First-principles data

Calculations on a 2D slab of GaIn2S9Sc3 with HSEsol yield a calculated energy gap of 2.69 eV.
Calculations on AsIn6P5 (space group Cm) (under uniaxial strain of +2% in the [001] direction, other dimensions fixed) with HSE06@PBE yield a calculated energy gap of 1.02 eV.
Measurements on Mo0.5W0.5Se2 (monolayer, P63/mmc) find an optical gap of 1.65 eV (monolayer, 12 K, photoluminescence). With DFT (LDA), we obtain for WMoSe4 (space group P-6m2) (+2% biaxial strain in the (0001) plane) a calculated energy gap of 0.72 eV.
Calculations on Mo2NbTa (space group Fm-3m) (-3% biaxial strain parallel to (001)) with DFT (LDA) yield a calculated energy gap of 0.00 eV.